crystal & symmetry & system & theory & remark & result & lab value \\
\hline
hexagonal NbZrN$_2$ & P$\bar{6}$m2, no. 187 & +3% equibiaxial strain in (0001) & SevenNet-l3i5 (machine-learned potential) & without LO-TO splitting & highest Γ-point phonon frequency 649 1/cm & - \\
monoclinic SnSSe & C2/m, no. 12 & [010] axis strained uniaxially by +1% & PET-OMat-S+D3(BJ) (machine-learned potential) & - & volume per atom 24 Å³/atom & - \\
hexagonal Pt$_2$V$_3$Re$_3$ & P$\bar{6}$m2, no. 187 & - & PBEsol & - & E$_{form}$ -0.2 eV/atom & - \\
ordered HfSSe$_{0.5}$Te$_{0.5}$ & - & free-standing 2D crystal, ε$_{biax}$ = +2.4% in plane & PBE & - & IP 5.0 eV & - \\
CSi2O6 & C222 & at 2 GPa & HSE06 & - & calculated direct band gap 8.059 eV & - \\
MoW & Cmm2 & - & SCAN & - & density of states N(E) averaged over approximately E$_F$ ± 0.2 eV 0.486 states/eV per atom & - \\
SnGeSe2 & - & sheet & PBEsol & doubtful & electron affinity χ 3.8 eV & - \\
orthorhombic CdCaSSe & Pmm2, no. 25 & - & PBE & - & lowest q = 0 optical phonon frequency ν$_{opt}$ (minus sign if imaginary) 50.75 1/cm; orientationally averaged electronic relative permittivity ε$_r$,∞ 4.980; directionally averaged long-wavelength refractive index 2.232 & - \\
orthorhombic VZnNiO$_4$ & Cmcm, no. 63 & - & PBE+U & - & net magnetization 0.0 μB per atom & - \\
tetragonal lanthanum aluminum germanide & I4$_1$md, no. 109 & [110] axis strained uniaxially by -0.75% & PBE & doubtful & density of states N(E) averaged over approximately E$_F$ ± 0.2 eV 0.226 states/eV per atom & - \\
trigonal Sc$_2$YN$_3$ & P$\bar{3}$m1, no. 164 & - & WC & - & volume per atom 12 Å³/atom & - \\
ZrP & Fm-3m & at 7.5 GPa & LAK & - & volume per atom 18 Å³/atom & ZrP (Fm-3m) at ambient pressure: volume 18.30 Å³/atom (diffraction) \\